Compound & Space group & experiment & Functional & Average volume per atom [Å³/atom] \\
\hline
Ba3CaAu & Pm-3m & - & r²SCAN & 54 \\
ScZr₂Ti₃N₆ & C2/m, No. 12 & - & r²SCAN & 11 \\
La₄CoNi & P2₁/m, No. 11 & - & r²SCAN & 29 \\
YRhAl4 & Cmcm & - & r²SCAN & 18 \\
TiPd₃Zn₂ & P4/mmm, No. 123 & - & r²SCAN & 14 \\
V₂Pd₅Au₅ & P1̄, No. 2 & - & r²SCAN & 16 \\
La2Rh3Ga & R-3m & - & r²SCAN & 19 \\
KTlZrF₆ & P3̄1c, No. 163 & - & r²SCAN & 20 \\
Sc3Ni8Au & R3m & - & r²SCAN & 13 \\
Rb₅Nb₃OF₁₈ & I4cm, No. 108 & - & r²SCAN & 17 \\
LaNiNpO₆ & P3̄1c, No. 163 & - & r²SCAN+U & 14 \\
Na₂Bi₄O₇ & C2/c, No. 15 & - & r²SCAN & 19 \\
Y₂Pd₃In₅ & Cmc2₁, No. 36 & - & r²SCAN & 21 \\
La₃YAs₄ & Cmmm, No. 65 & - & r²SCAN+rVV10 & 28 \\
Zn5Ga4Al2 & C2/m & - & r²SCAN & 16 \\
Sr2LaSi6 & P6/mmm & - & r²SCAN & 22 \\
CeCdBi₂ & I4/mmm, No. 139 & - & r²SCAN+rVV10 & 29 \\
Ca6PbO8 & Fm-3m & - & r²SCAN & 15 \\
Na₃NpZr₂S₆ & C2/m, No. 12 & - & r²SCAN & 21 \\
CrO₃ & C2/c, No. 15 & CrO3 (Ama2): volume = 14.71 Å³/atom (diffraction) & r²SCAN+rVV10 & 14 \\
V₂Fe₂Co₂GaAl & P4̄m2, No. 115 & - & r²SCAN & 12 \\
Eu3Pd4P4 & Pmmm & - & r²SCAN & 19 \\
Fe₂Pd₃Cu₃ & Immm, No. 71 & - & r²SCAN & 13 \\
Ni₆Si₂P & P6̄2m, No. 189 & - & r²SCAN & 11 \\
YSn & Cmcm, No. 63 & - & r²SCAN & 28 \\
CuOsBr6 & C2/m & - & r²SCAN+rVV10 & 27 \\
BaCeAlS₄ & P2₁/m, No. 11 & - & r²SCAN+rVV10 & 25 \\
TaMn₃ & R3̄m, No. 166 & - & r²SCAN & 14 \\
BaIr₄Ge₆ & I4̄2m, No. 121 & - & r²SCAN & 19 \\
CsZnSnCl5 & C2/c & - & r²SCAN+rVV10 & 32 \\
Fe5Te4 & C2/m & - & r²SCAN & 20 \\
HfNb₁₁ & Cmmm, No. 65 & - & r²SCAN & 18 \\